PBE gives calcite CaCO<sub>3</sub> [R-3c] an effective isotropic shear modulus μ of 31.7 GPa, an isotropic Young's modulus of 83.1 GPa, an isotropic Poisson's ratio of 0.312, a C<sub>11</sub> of 144 GPa, a C<sub>12</sub> of 56.8 GPa and a C<sub>13</sub> of 51.6 GPa. In experiments on CaCO3 (R-3c), the shear modulus is 32 GPa (295 K, Voigt-Reuss-Hill average of measured elastic constants), the Young's modulus is 88.3 GPa (polycrystal, compacted powder, extrapolated to zero porosity, four-point beam bending), the Poisson's ratio is 0.32 (calcite), the C11 is 147.97 GPa (calcite, single crystal, 298 K), the C12 is 57.1 GPa (calcite, single crystal, 298 K) and the C13 is 54.46 GPa (calcite, single crystal, 298 K). r²SCAN+D3 gives magnetite (Fe3O4) [Fd-3m] (remark: D3 may have made this false) an average volume per atom of 10.3 Å³ per atom. Experimentally, Fe3O4 (Fd-3m) has a volume of 10.56 Å³/atom (diffraction). LC-ωPBE predicts that chalcopyrite LiInTe<sub>2</sub> (on the r2SCAN+rVV10 structure) has a calculated band gap of 6.73 eV. In experiments on LiInTe2 (I-42d), the band gap is 1.46 eV (chalcopyrite). rev-vdW-DF2 gives NaInTe<sub>2</sub> [I4/mcm] a calculated min. direct gap of 0.63 eV. r²SCAN0 gives 6H-perovskite Ba<sub>3</sub>ZnSb<sub>2</sub>O<sub>9</sub> an ion-clamped dielectric constant of 3.58. HSE06+D3 gives CaFeSi<sub>2</sub>O<sub>6</sub> hedenbergite a unit-cell parameter a of 9.786 angstrom, a unit-cell parameter b of 8.952 angstrom, a c-axis lattice parameter of 5.209 angstrom and an angle between the a and c axes of 104.43 degrees. Measurements on it find a = 9.851, b = 9.021, c = 5.252 Å (powder XRD, on the paper's own axes). OFR2 gives Heusler Ni<sub>2</sub>TiGa [Fm-3m] a spin magnetic moment of Ni of 0.00 Bohr magnetons and a spin magnetic moment of Ti of 0.00 Bohr magnetons. PBE0 predicts that AuCl<sub>3</sub> [P2<sub>1</sub>/c] has a calculated band gap of 3.52 eV. OFR2 gives sphalerite ZnTe an effective isotropic shear modulus μ of 24.6 GPa, an isotropic Young's modulus of 63.3 GPa, an isotropic Poisson's ratio of 0.284, a C<sub>11</sub> of 70.0 GPa, a C<sub>12</sub> of 38.2 GPa and a C<sub>13</sub> of 38.2 GPa. Measurements on ZnTe (F-43m) find a shear modulus of 23.4 GPa, a Young's modulus of 61.1 GPa, a Poisson's ratio of 0.31, a C11 of 71.1 GPa (298 K) and a C12 of 40.78 GPa (cubic, single crystal, 298 K, constant E). PBEsol predicts that mullite-type Bi<sub>2</sub>Fe<sub>4</sub>O<sub>9</sub> has a spin magnetic moment of Fe of 3.38 Bohr magnetons and a spin magnetic moment of O of 0.32 Bohr magnetons. When Bi2Fe4O9 (Pbam) is measured, the ordered moment is 3.52 μB (single crystal, for Fe, 15 K, single-crystal neutron diffraction). BEEF-vdW gives rhombohedral InSe a unit-cell parameter a of 4.128 angstrom and a c-axis lattice parameter of 26.924 angstrom. Experiment gives it a = 4 Å (rhombohedral, X-ray diffraction). rVV10 predicts that BaIn<sub>2</sub>O<sub>4</sub> [P2<sub>1</sub>/c] has an average volume per atom of 15.4 Å³ per atom. In the lab, it shows a volume of 14.68 Å³/atom (diffraction). PBEsol gives ScRh<sub>3</sub> [Pm-3m] an average volume per atom of 14.5 Å³ per atom. In the lab, it shows a volume of 14.83 Å³/atom (diffraction). HSE06 gives 2H-MoSe2 [P63/mmc] a calculated band gap of 1.93 eV. Measurements on it find a band gap of 1.1 eV (indirect). rVV10 predicts that LiCa<sub>3</sub>OsO<sub>6</sub> [R-3c] has a longitudinal sound velocity of 5.92 km/s, a shear wave velocity of 3.29 km/s and a Debye temperature T<sub>D</sub> of 469 K. r2SCAN gives C15 ZrFe2 [Fd-3m] a formation enthalpy of -0.20 eV atom⁻¹. Measurements on it find a formation enthalpy of -75 kJ/mol (298.15 K, value recommended from a review of earlier thermodynamic measurements). r²SCAN-L predicts that zinc-blende ZnSe [F-43m] has a TO phonon wavenumber at the Brillouin zone centre of 200 cm^-1. In the lab, it shows a zone-centre TO phonon of 206 cm⁻¹ (cubic). rev-vdW-DF2 gives brucite (Mg(OH)<sub>2</sub>) a bulk elastic modulus of 51 GPa. In the lab, it shows a bulk modulus of 46 GPa (Brillouin scattering). LAK gives L12-ordered CoPt<sub>3</sub> a C<sub>33</sub> of 268 GPa, a C<sub>44</sub> of 108 GPa and a C<sub>66</sub> of 108 GPa. Experimentally, CoPt3 (Pm-3m) has a C44 of 102 GPa (L12 ordered (Cu3Au type), single crystal, 300 K, inelastic neutron scattering). BLYP gives CrOCl [Pmmn] (remark: it relaxed far from the starting structure; from a calculation that gave no moduli) a C<sub>11</sub> of 86.4 GPa, a C<sub>12</sub> of 16.3 GPa, a C<sub>13</sub> of 0.0 GPa, a C<sub>33</sub> of 0.0 GPa, a C<sub>44</sub> of 0.0 GPa and a C<sub>66</sub> of 29.0 GPa. r2SCAN gives cubic CaTiO<sub>3</sub> an average volume per atom of 11.5 Å³ per atom. Measurements on CaTiO3 (Pnma) find a volume of 11.18 Å³/atom (diffraction). r2SCAN predicts that gamma-TiAl has a C<sub>33</sub> of 170 GPa, a C<sub>44</sub> of 123 GPa and a C<sub>66</sub> of 49.2 GPa. r²SCAN+rVV10 predicts that HgIn<sub>2</sub>Te<sub>4</sub> [I-42m] has an ε(0) of 14.4. In the lab, HgIn2Te4 (I-42m) shows a static permittivity of 11.06 (defect stannite, single crystal, in the basal plane, 300 K, infrared reflectivity). PBE gives scheelite-type PbWO<sub>4</sub> [I4<sub>1</sub>/a] a formation enthalpy of -1.94 eV atom⁻¹. In the lab, PbWO4 (I41/a) shows a formation enthalpy of -1121.3 kJ/mol (tetragonal, 298 K). BEEF-vdW gives K<sub>3</sub>Cr<sub>2</sub>P<sub>3</sub>S<sub>12</sub> [P2<sub>1</sub>/c] (remark: it relaxed far from the starting structure; in its own antiferromagnetic order) a magnetic moment per atom of 0.00 μB/atom. optB86b-vdW gives Th<sub>3</sub>N<sub>4</sub> [R-3m] a unit-cell parameter a of 3.874 angstrom and a c-axis lattice parameter of 27.156 angstrom. In the lab, it shows a = 3.87, c = 27.39 Å (hexagonal). r²SCAN+D4 gives yellow-phase CsSnI<sub>3</sub> [Pnma] a calculated min. direct gap of 2.43 eV. PBE predicts that Magnéli phase V<sub>4</sub>O<sub>7</sub> has an average volume per atom of 10.2 Å³ per atom. In experiments on it, the volume is 10.04 Å³/atom (diffraction). rev-vdW-DF2 predicts that Cs<sub>2</sub>MgGe<sub>3</sub>Se<sub>8</sub> [P2<sub>1</sub>2<sub>1</sub>2<sub>1</sub>] has a calculated band gap of 1.28 eV. When Cs2MgGe3Se8 (P212121) is measured, the band gap is 2.04 eV (orthorhombic). BEEF-vdW predicts that Td-WTe<sub>2</sub> has a spin magnetic moment of W of 0.00 Bohr magnetons. LC-ωPBE predicts that Pb2NbO2(SeO3)2Cl [P21] (on the r2SCAN structure) has a calculated band gap of 8.75 eV. Experiment gives Pb2NbO2(SeO3)2Cl (monoclinic) a band gap of 3.67 eV. r2SCAN gives C11b Hf<sub>2</sub>Cu a unit-cell parameter a of 3.155 angstrom and a c-axis lattice parameter of 11.115 angstrom. Measurements on it find a = 3.164, c = 11.153 Å (C11b).